DFT results

MgNi3B2 in P6222; DFT-r2SCAN; bulk modulus: 208 GPa
tetragonal Ir₅Sn₆Bi in I4mm; DFT-r2SCAN; bulk modulus: 151 GPa
wurtz-stannite Li₂CdSnS₄, no spin; r2SCAN+rVV10; bulk modulus: 42 GPa
orthorhombic LiIn₄P₃TeS in Imm2; r2SCAN+rVV10; bulk modulus: 51 GPa
NbMo2Al in Cmmm; DFT-r2SCAN; bulk modulus: 207 GPa
YThSbAs in R3m; r2SCAN+rVV10; bulk modulus: 85 GPa
WC-type VN in P-6m2; DFT-r2SCAN; bulk modulus: 358 GPa [experiment: VN (Fm-3m): bulk modulus = 268 GPa (single crystal, film, Voigt-Reuss-Hill average of measured single-crystal elastic constants)]
tetragonal HfGeTe in P4/nmm; r2SCAN+rVV10; bulk modulus: 51 GPa
rhombohedral TlAlSiO₄ in R3c; DFT-r2SCAN; bulk modulus: 30 GPa
orthorhombic CsFeO₄ in Pnma; r2SCAN+U; bulk modulus: 17 GPa
rutile-type ZrO₂; DFT-PBEsol; bulk modulus: 210 GPa [experiment: ZrO2 (phase not stated): bulk modulus = 212 GPa]
orthorhombic CsAlTiO₄ in Pna2₁; r2SCAN+rVV10; bulk modulus: 39 GPa
LaPrTe2 in R-3m; r2SCAN+rVV10; bulk modulus: 62 GPa
orthorhombic Mo₁₉Si₅ in Pmmm; DFT-r2SCAN; bulk modulus: 263 GPa
Dy2Ge2O7 in Fd-3m; DFT-r2SCAN; bulk modulus: 221 GPa
TiTaVO6 in P42nm; r2SCAN+U; bulk modulus: 233 GPa
orthorhombic Ca₂Zn₃Al₅ in Ibam; DFT-r2SCAN; bulk modulus: 66 GPa
CaHf3C2N2 in R-3m; DFT-r2SCAN; bulk modulus: 209 GPa
tetragonal AgGaI₄ in I-4; DFT-r2SCAN; bulk modulus: 8 GPa
HgZn7Se4S4 in P-42m; DFT-r2SCAN; bulk modulus: 69 GPa
orthorhombic Co₃RuB₅ in Cmcm; DFT-r2SCAN; bulk modulus: 313 GPa
CdTe3 in Im-3m; r2SCAN+rVV10; bulk modulus: 56 GPa
monoclinic NaSbO₂ in Cc; r2SCAN+rVV10; bulk modulus: 38 GPa
cubic Gd₃Ga₅O₁₂ in Ia-3d; DFT-r2SCAN; bulk modulus: 173 GPa [experiment: bulk modulus = 171.9 GPa (garnet, single crystal, 298 K, Hill average of single-crystal constants, adiabatic, ultrasonic pulse)]